We ran HSE06 on Ca3Ti2O7 (Cmc21) and found that its volume per atom is 12 Å³/atom.
When triclinic CdGeIn₁₀Se₆Te₁₂ (#1) is calculated with r2SCAN+rVV10, the volume per atom is 33 Å³/atom.
We ran r2SCAN on monoclinic calcium indium gallium arsenide Ca₃In₄Ga₂As₆ (#12) and found that its volume per atom is 26 Å³/atom.
When orthorhombic BaZn₃Ga₂ intermetallic (#63) is calculated with LDA, the volume per atom is 19 Å³/atom.
We ran r2SCAN on Zr36Cd18N19 (P3m1) and found that its volume per atom is 17 Å³/atom.
When hexagonal Bi₄C₁₄Cs₂Ni₃ (#175) is calculated with r2SCAN, the volume per atom is 20 Å³/atom.
We ran r2SCAN on triclinic Ba₁₅O₁₂₈Sb₂Se₁₅V₃₂ (#1) and found that its volume per atom is 14 Å³/atom.
When tetragonal Ba₂Cl₂O₂Pd (#139) is calculated with r2SCAN+rVV10, the volume per atom is 20 Å³/atom.
When GeMg2O4 (Fd-3m) is measured, the volume is 10.01 Å³/atom (diffraction). When tetragonal GeMg₂O₄ (#91) is calculated with r2SCAN, the volume per atom is 10 Å³/atom.
We ran r2SCAN on orthorhombic thallium indium zirconium oxide Tl₃InZr₂O₁₀ (#31) and found that its volume per atom is 14 Å³/atom.
We ran HSE06 on TlZnScSe3 (R3m) and found that its volume per atom is 25 Å³/atom.
We ran r2SCAN on TlSbO4 (P21/c) and found that its volume per atom is 13 Å³/atom.
When Cs9Ag3Sb2I6 (R-3m) is calculated with r2SCAN+rVV10, the volume per atom is 43 Å³/atom.
We ran r2SCAN on Hf8Ti24CuC20S16 (R3m) and found that its volume per atom is 13 Å³/atom.
We ran HSE06 on BaSnN2 (P4/nmm) and found that its volume per atom is 18 Å³/atom.
When tetragonal B₂BaLaN₂Pd₂ (#129) is calculated with r2SCAN, the volume per atom is 16 Å³/atom.
When monoclinic magnesium molybdenum fluoride MgMo₃F₂₀ (#12) is calculated with r2SCAN+U+rVV10, the volume per atom is 14 Å³/atom.
When monoclinic indium gallium rhenium nitride In₇Ga₁₆ReN₂₄ (#6) is calculated with HSE06, the volume per atom is 13 Å³/atom.
In the lab, PbS (Fm-3m) shows a volume of 26.06 Å³/atom (250 K, diffraction). We ran r2SCAN+rVV10 on PbS (C2/m) and found that its volume per atom is 35 Å³/atom.
When La7O7(O3)(O2)3 (Cm) is calculated with r2SCAN, the volume per atom is 16 Å³/atom.
When orthorhombic Ge₂SiTi₃ (#62) is calculated with r2SCAN, the volume per atom is 16 Å³/atom.
We ran r2SCAN on orthorhombic yttrium nickel germanide YNiGe (#62) and found that its volume per atom is 18 Å³/atom.
Experimentally, Al (Fm-3m) has a volume of 16.60 Å³/atom (diffraction). When trigonal Al (#164) (without spin polarization) is calculated with r2SCAN, the volume per atom is 19 Å³/atom.
When monoclinic GeH₄Si₃ (#6) is calculated with r2SCAN, the volume per atom is 18 Å³/atom.
In experiments on ZnV2O6 (C2), the volume is 11.07 Å³/atom (diffraction). We ran r2SCAN+U+rVV10 on monoclinic zinc vanadium oxide ZnV₂O₆ (#15) and found that its volume per atom is 13 Å³/atom.
When tetragonal Al₃RbSb₂Te₂ (#119) is calculated with r2SCAN+rVV10, the volume per atom is 32 Å³/atom.
We ran r2SCAN+rVV10 on tetragonal indium gallium arsenide In₄GaAs₅ (#119) and found that its volume per atom is 27 Å³/atom.
We ran r2SCAN on monoclinic sodium tantalum nitride Na₅Ta₁₂N₂₀ (#12) and found that its volume per atom is 12 Å³/atom.
We ran r2SCAN on hexagonal Au₂₄Ba₁₁RbTh₄Zn₈ (#191) and found that its volume per atom is 27 Å³/atom.
We ran HSE06 on monoclinic radium tin oxide RaSn₂O₅ (#15) and found that its volume per atom is 17 Å³/atom.
When orthorhombic potassium yttrium germanide KY₄Ge₅ (#63) is calculated with r2SCAN, the volume per atom is 24 Å³/atom.
When Hf3N4 (I-43d) is measured, the volume is 10.75 Å³/atom (diffraction). When orthorhombic hafnium nitride Hf₃N₄ (#74) is calculated with PBEsol, the volume per atom is 13 Å³/atom.